Simulation summary

Sr3HfFe2O9 (space group P-3m1), Mn substituting for Fe, 1 in 6 | PBEsol+U | total spin moment m_s of the cell 23 μ_B
Sr₃CaF₈ (space group I4/mmm, no. 139), neutral native F interstitial (Fᵢ), 48 atoms per supercell | r2SCAN+D3(BJ) | calculated largest gap near E_F 7.376 eV | calculated electronic gap between occupied and empty levels 0.333 eV
W₄Mo₄Cr (space group Fmmm, no. 69) | DFT (PBEsol) (remark: without LO-TO splitting) | highest Γ-point phonon frequency 261 1/cm
Zr3Zn3N (space group Fd-3m), Sb substituting for Zn (12-fold site), 1 in 12 | r2SCAN+D3(BJ)-ATM | substitutional energy 0.0 eV
Co₂Ag₃Cu(112̄0) surface (space group P3m1, no. 156), 5.4 Å slab | EAM (force field) | E_surf 1.3 J m⁻²
MgPb₂Sn₂Se₅ (space group Imm2, no. 44) | r2SCAN meta-GGA | enthalpy of formation -0.7 eV/atom
Sc₂GaAlN₄ (space group Pm, no. 6), B at the Ga position (B(Ga)), substituted fraction x = 1/4 | r2SCAN meta-GGA | substitutional energy 1.0 eV
Cs₅Nb₂S₄Br₉ (space group Immm, no. 71) | DD-r2SCANH | calculated largest gap near E_F 4.289 eV | calculated electronic gap between occupied and empty levels 4.289 eV
Co₃Pd₃Ni (space group R3m, no. 160) | PET-OMat-S (machine-learned potential) | volume per atom 13 Å³/atom
HgMgTe₂(112̄0) surface (space group R3m, no. 160), 9.2 Å slab | HSE06@PBE | CBM depth below vacuum 3.8 eV
potassium trifluoroargentate(II) (space group Pnma, no. 62), (100) facet, 9.2 Å slab | PET-MAD-S 1.6 (machine-learned potential) | E_surf 0.3 J m⁻²
In3GaAl2P3Sb2As (space group R3) | r2SCAN meta-GGA | In₄Al₂P₃Sb₂As–Ga₄Al₂P₃Sb₂As mixing energy (R3 endmembers as reference) 42.55 meV per atom
IrB₃(112̄0) surface (space group P6̄m2, no. 187), 4.4 Å slab | r2SCAN+D3(BJ)+SOC | near-Fermi-level density of states (DOS, window half-width ≈ 0.2 eV) 0.397 states/eV per atom
AuGa2Se4 (space group P-42m), neutral Ga vacancy, 28-atom cell | r2SCAN meta-GGA | average displacement of first-nearest-neighbor atoms away from the defect site -0.624 angstrom | largest atomic shift in the host crystal 0.885 angstrom
Ti₂IrRh₉ (space group P4/mmm, no. 123), neutral Rh-on-Ir antisite defect (Rh(Ir)), pure-element reservoirs, 48-atom supercell | PET-OMat-S (machine-learned potential) | formation energy E_f 0.1 eV
Au₃InAl(010) surface (space group P2₁/m, no. 11), 8.5 Å slab | DFT (PBEsol) (remark: doubtful) | near-Fermi-level density of states (DOS, window half-width ≈ 0.2 eV) 0.333 states/eV per atom
Ba₂Ir₃O₉ (space group I23, no. 197), Sb at the Ir position (Sb(Ir)), substituted fraction x = 1/6 | MACE-MPA-0 (machine-learned potential) | substitutional energy -2.1 eV
NbPt₂(110) surface (space group I4/mmm, no. 139), 11.9 Å slab | TASK | near-Fermi-level density of states (DOS, window half-width ≈ 0.2 eV) 0.448 states/eV per atom
PuP (space group Fm-3m), S substituting for P, 1 in 16 | DFT (PBEsol) | substitutional energy -1.5 eV
tolovkite (IrSbS) | DFT (PBEsol) | volume per atom 18 Å³/atom [measured: IrSbS (Pca21): volume 18.23 Å³/atom (diffraction)]
Ir₂P₃N (space group P2₁, no. 4) | HSE06 hybrid DFT | enthalpy of formation -0.4 eV/atom
TaW₄Mo₄(100) surface (space group I4/mmm, no. 139), 18.9 Å slab | HSE12s (remark: doubtful: it includes the strain energy of another functional's geometry) | E_surf 4.2 J m⁻²
Fe₃Al₅ (space group P4/mmm, no. 123) | MEAM (force field) | elastic stiffness constant C11 91.94 GPa | elastic stiffness constant C12 131.5 GPa | elastic stiffness constant C13 99.71 GPa | elastic stiffness constant C33 135.6 GPa | elastic stiffness constant C44 55.35 GPa
Ni₆Sb (space group P4/mmm, no. 123), Co at the Ni position (Co(Ni)) (site 2 of 3), substituted fraction x = 1/24 | r2SCAN meta-GGA | cell length a 3.494 angstrom | c-axis length 7.238 angstrom | mean distance between the dopant and its 12 nearest neighbours 2.462 angstrom | relative variation of the volume per atom 0.075 %
LuPtSn (space group P-62m) | r2SCAN meta-GGA | enthalpy of formation -1.1 eV/atom
2H-tungsten ditelluride, I at the Te position (I(Te)), substituted fraction x = 1/16 | DFT-LDA (remark: doubtful: it includes the strain energy of another functional's geometry) | substitutional energy 0.3 eV
Cd₄FeOSe₄(100) surface (space group I4̄, no. 82), 4.5 Å slab | CHGNet 0.3.0 (machine-learned potential) | E_surf 0.2 J m⁻²
Na₄HgP₂(112̄0) surface (space group R3̄m, no. 166), 12.4 Å slab | DFT (PBEsol) | average distance from each atom to its closest neighbor 2.641 angstrom | distance between the top and bottom atomic planes of the slab 9.991 angstrom | minimum atomic pair distance r_min 2.382 angstrom
Ag₂Te₃ (space group Immm, no. 71) | r2SCAN+SOC | near-Fermi-level density of states (DOS, window half-width ≈ 0.2 eV) 0.270 states/eV per atom
LaNiAl₄Ge₂ (space group R3̄m, no. 166), neutral missing La atom (v(La)), pure-element reservoirs, 32-atom supercell | r2SCAN+rVV10 | formation energy E_f 4.4 eV
TiPd₇(100) surface (space group I4/mmm, no. 139), 3.9 Å slab | r2SCAN meta-GGA | near-Fermi-level density of states (DOS, window half-width ≈ 0.2 eV) 0.813 states/eV per atom
NbCo (space group P2₁/m, no. 11) | r2SCAN meta-GGA | cell length a 3.039 angstrom | lattice parameter b 3.922 angstrom | c-axis length 4.993 angstrom | volumetric mass density 8.893 g/cc | average distance from each atom to its closest neighbor 2.530 angstrom | average bond length from Nb to its 7 closest atoms 2.574 angstrom